Simulation summary

LiCu2SbS4 [No. 121]; HSEsol; volume 19.7 Å³/atom
YPt2Al [No. 194]; DFT (PBEsol); volume 18.2 Å³/atom
Bi2OS2 [No. 129], (110) biaxial strain, ε = +1.5%; HSE06+D3; volume 22.1 Å³/atom
laitakarite (Bi4Se3), (0001) biaxial strain, ε = +2%; GFN1-xTB (tight binding); volume 27.7 Å³/atom; vs experiment: unstrained Bi4Se3 (R-3m): volume 30.08 Å³/atom (diffraction)
pyrite-type SiN2, (001) biaxial strain, ε = -2.4%; DFT (r2SCAN); volume 7.0 Å³/atom
Ti6NbMoC4 [No. 160]; HSE03+SOC; volume 12.9 Å³/atom
CdZn3Te3S [No. 38]; Stillinger-Weber (force field); volume 27.4 Å³/atom
In3GaP2Sb2 [No. 160]; hybrid DFT (HSE06); volume 28.7 Å³/atom
Ti2WNi [No. 225], +0.5% strain applied along the [001] axis; hybrid DFT (HSE06); volume 14.5 Å³/atom
In2Al2SbAs3 [No. 115]; r2SCAN+SOC; volume 27.0 Å³/atom
Pd3In [No. 221], (111) biaxial strain, ε = -0.75%; MACE-MPA-0 (machine-learned potential); volume 16.6 Å³/atom
sodium yttrium sulfide (NaYS2) [No. 166]; DFT (LDA); volume 21.3 Å³/atom; vs experiment: volume 22.49 Å³/atom (302 K, diffraction)
VIr2Rh [No. 123], (110) biaxial strain, ε = +1%; hybrid DFT (HSE06); volume 13.7 Å³/atom
Ti7TaC4 [R3m]; hybrid DFT (HSE06); volume 13.3 Å³/atom
Pt2Se3S [P2/m]; rVV10; volume 21.9 Å³/atom
Al4S4IClBr2 [No. 1]; PET-OMat-S+D3(BJ) (machine-learned potential); volume 26.4 Å³/atom
Al2Ga2SnSb2Te [C2]; PET-OMAD-S (machine-learned potential); volume 29.2 Å³/atom
Te4Sb3AsBr4 [No. 8]; HSE06+D3(BJ); volume 30.4 Å³/atom
Sr2CrWO6 [No. 87]; HISS; volume 11.9 Å³/atom
MgZnSe2 [R3m]; DFT (PBEsol); volume 24.2 Å³/atom
Ta2Ti3Ir [R-3m]; hybrid DFT (HSE06); volume 16.6 Å³/atom
AgIn3As2S2 [No. 115], at 3 GPa; optPBE-vdW; volume 26.3 Å³/atom
BaAgGa3 [No. 107]; r2SCAN+D3(BJ); volume 22.6 Å³/atom
Ga2AlPAs2 [No. 156], at 8 GPa; DFT (PBEsol); volume 20.1 Å³/atom
C2HgN2Te2 [No. 14]; rVV10; volume 25.8 Å³/atom
diindium pentatelluride(I); PET-OMat-S+D3(BJ) (machine-learned potential); volume 33.6 Å³/atom; vs experiment: In2Te5 (C2/c): volume 35.19 Å³/atom (diffraction)
ordered Mg0.5Zn0.5S [No. 26]; DFT (PBEsol); volume 20.9 Å³/atom
Li2Zn2AsP [No. 8], +2.4% strain applied along the [100] axis; SevenNet-l3i5 (machine-learned potential); volume 16.4 Å³/atom
Si2S3O [No. 5]; DFT (PBEsol); volume 20.1 Å³/atom
copper zinc tin sulfide (Cu2ZnSnS4) [No. 82], (001) biaxial strain, ε = -2.4%; DFT (r2SCAN); volume 19.4 Å³/atom; vs experiment: unstrained Cu2ZnSnS4 (I-4): volume 20.02 Å³/atom (293 K, diffraction)
LaGaAl3 [No. 42]; TM; volume 20.2 Å³/atom
Sc2InAlN4 [No. 156], at 8 GPa; DFT (PBEsol); volume 12.3 Å³/atom